DFT results

CsCl-type MgY by DFT-LDA -> density of states within about 0.2 eV of the Fermi level 1.218 states/eV per atom, mean Fermi velocity 2.937 10⁵ m/s, shear modulus (Hill average) 22.19 GPa, Young's modulus (Hill average) 57.38 GPa, elastic constant C11 57.22 GPa, elastic constant C12 40.73 GPa [measured: shear modulus 26.8 GPa (Voigt average from measured stiffnesses), C11 53.3 GPa, C12 36.4 GPa]
C1 I1 N1 (R3m, #160), at 3 GPa by HSE06+D3 -> lattice constant a 6.249 Å, lattice constant c 5.752 Å, density 3.917 g/cm³, mean distance to the nearest neighbour 1.436 Å, shortest distance from C to its first shell of neighbours 1.156 Å, longest distance from C to its first shell of neighbours 1.156 Å [measured: C1 I1 N1 (hexagonal, R3m) at ambient pressure: a = 6.87, c = 6.02 Å]
stannite Cu2ZnGeSe4 (I-42m), +1% biaxial strain in the (001) plane by MACE-MPA-0 (machine-learned potential) (remark: without LO-TO splitting) -> top optical phonon 240 cm⁻¹
HfScCu (P4/nmm) by MACE-MPA-0 (machine-learned potential) -> shear modulus (Hill average) 44.04 GPa, Young's modulus (Hill average) 110.3 GPa, elastic constant C11 141.7 GPa, elastic constant C12 37.99 GPa, elastic constant C13 52.30 GPa, elastic constant C33 103.0 GPa
Al1 C2 (P6/mmm, #191), on the lattice of AlB2 by SOGGA (remark: without LO-TO splitting) -> top optical phonon 371 cm⁻¹
As1 Cs1 Li2 (R-3m, #166) by r2SCAN meta-GGA -> hole mass (harmonic mean over directions) 0.428 m_e
C2 Ge1 P1 Ti4 (P-6m2, #187) by r²SCAN-L -> volume 13.0 Å³ per atom
Cd1 Mg1 Se1 Te2 Zn1 (C2, #5) by DFT-LDA -> energy of formation -0.59 eV per atom
Sn2TiS3Se3 (P3m1) by rVV10 -> volume 24.1 Å³ per atom
Ba2Al2O5 (I-42m) by r²SCAN+D3(BJ) -> energy of formation -3.10 eV per atom
Ti2 Zn1 Zr3 (P4/mmm, #123) by DFT (PBEsol) -> elastic constant C33 125.8 GPa, elastic constant C44 58.60 GPa, Drude plasma energy (mean over directions) 3.927 eV, Drude plasma energy (in the basal plane) 4.296 eV, Drude plasma energy (along c) 3.059 eV, resistivity times mean free path, ρλ (mean over directions) 9.804 10⁻¹⁶ Ω m²
HfS2 (R-3m) by r²SCAN+rVV10 (remark: without LO-TO splitting) -> top optical phonon 334 cm⁻¹ [measured: HfS2 (P-3m1): highest zone-centre phonon 338 cm⁻¹ (Raman at room temperature)]
Ge1 Ni2 O6 (C2/m, #12) by TM -> mean electron mass 1.31 electron masses
Al1 C2 In1 La6 (Fm-3m, #225) by OFR2 -> volume 27.8 Å³ per atom
Ca3 Os1 Sc2 (P4/mmm, #123) by SevenNet-0 (machine-learned potential) -> volume 29.2 Å³ per atom
H1 Se1 Y1 (P6<sub>3</sub>/mmc, #194) by r2SCAN meta-GGA -> calculated band gap 2.34 eV
zinc-blende MgSe (F-43m, #216), -2.4% biaxial strain in the (111) plane by r2SCAN meta-GGA -> energy relative to the unstrained cell 9.188 meV/atom, mean in-plane stress, positive in tension -2.358 GPa
Co4 Nb1 Sc1 (F-43m, #216), +2% biaxial strain in the (110) plane by DFT (PBEsol) (remark: without LO-TO splitting) -> top optical phonon 339 cm⁻¹
In3 Li1 (I4/mmm, #139) by r2SCAN meta-GGA -> energy of formation -0.19 eV per atom
Si4 W3 (I4/mmm, #139) by r2SCAN meta-GGA -> lowest optical phonon at the zone centre (negative if imaginary) 130.9 cm⁻¹
F6 Ta1 Tl1 (R-3m, #166) by DFT (PBEsol) -> energy of formation -2.95 eV per atom
In1 S3 Si1 (P-31m, #162), -1% biaxial strain in the (0001) plane by r²SCAN+D3(BJ) -> lowest optical phonon at the zone centre (negative if imaginary) 59.84 cm⁻¹
Mg4ZnO5 (I4/mmm), at 6 GPa by r2SCAN meta-GGA -> volume 9.1 Å³ per atom
Ge2 Si2 Ti1 V1 (F222, #22), on the lattice of TiNbGe2Si2 by DFT (PBEsol) -> density of states within about 0.2 eV of the Fermi level 0.405 states/eV per atom, Drude plasma energy (mean over directions) 3.618 eV, resistivity times mean free path, ρλ (mean over directions) 19.78 10⁻¹⁶ Ω m²